Simulation summary

[DFT (PBEsol)] Co2Ni6Si3Ge (space group P3m1, No. 156), at 10 GPa: calculated band gap = 0.0 eV
[DFT-LDA] CuAu-ordered GaAlAs2, -1.5% biaxial strain in the (001) plane: calculated band gap = 1.0 eV
[r2SCAN meta-GGA] ZrTiV4Si12 (space group P2, No. 3), +0.75% shear strain between [100] and [010]: calculated band gap = 0.0 eV
[HSE06@PBE] InGaSe2 (space group R3m, No. 160), +2% biaxial strain in the (0001) plane (remark: doubtful: a single step from semilocal orbitals may not be sound here): calculated band gap = 0.0 eV
[HSE06@PBE] SnC2O6 (space group C2): calculated band gap = 4.6 eV
[HSEsol] SiGe (space group Pmma, No. 51): calculated band gap = 0.9 eV [experimental value: Si0.5Ge0.5 (alloy, amorphous): optical gap = 1.43 eV (film, hydrogenated a-Si,Ge:H, about 50 at.% Ge, magnetron sputtered, Tauc plot)]
[WC] Ga5Al3N8 (space group P3m1), +1% uniaxial strain along [1-100]: calculated band gap = 2.5 eV
[r2SCAN meta-GGA] MgZn3O4 (space group Pmm2), at 20 GPa: calculated band gap = 1.9 eV [experimental value: Mg0.25Zn0.75O (alloy, wurtzite, P63mc): band gap = 3.8 eV (film, 300 K, optical absorption)]
[optB88-vdW] InAl5 (space group C2/m, No. 12): calculated band gap = 0.0 eV
[r2SCAN meta-GGA] PdPt3Si4 (space group Amm2, No. 38): calculated band gap = 0.0 eV
[DFT (PBE)] Mn6O (space group P-31m, No. 162): calculated band gap = 0.0 eV
[PBE0@PBE] tungsten(IV) oxide, two-dimensional crystal: calculated band gap = 2.8 eV
[DFT (PBEsol)] baddeleyite (zirconium(IV) oxide): calculated band gap = 3.6 eV [experimental value: band gap = 5.5 eV]
[GW (G₀W₀@PBE)] cubic lanthanum aluminium oxide (space group Pm-3m, No. 221), +2% uniaxial strain along [110], other dimensions held: calculated band gap = 4.5 eV [experimental value: unstrained LaAlO3 (R-3c): band gap = 5.6 eV (single crystal, optical measurement)]
[HSE06@PBE] 1T-HfSe2 (space group P-3m1), +3% biaxial strain in the (0001) plane, other dimensions held: calculated band gap = 1.2 eV [experimental value: unstrained HfSe2 (P-3m1): band gap = 1.13 eV]
[HSE06@PBE] NaBaZrBiO6 (space group F-43m, No. 216): calculated band gap = 2.8 eV
[DFT-LDA] ferroelectric lithium metaniobate (space group R3c, No. 161): calculated band gap = 3.5 eV [experimental value: band gap = 4.0 eV (approximate)]
[HSE06@PBE] Pb2ZrSiO6 (space group Amm2, No. 38): calculated band gap = 3.3 eV
[r2SCAN meta-GGA] ferroelectric orthorhombic hafnium(IV) oxide: calculated band gap = 4.9 eV [experimental value: HfO2 (phase not stated): band gap = 5.5 eV]
[DFT (PBEsol)] ScInGa2O6 (space group P-3m1, No. 164): calculated band gap = 2.2 eV
[PBE+D3(BJ)] ZrTiTe4 (space group Cmc21, No. 36): calculated band gap = 0.0 eV
[HSE06@PBE] In3GaSe4 (space group P3m1, No. 156): calculated band gap = 0.8 eV
[PBE0@PBE] NaLiTaNbO6 (space group R3, No. 146), +1% uniaxial strain along [1-100]: calculated band gap = 5.7 eV
[LAK] Mg7ZnO8 (space group P2/m, No. 10), at 1.5 GPa: calculated band gap = 4.7 eV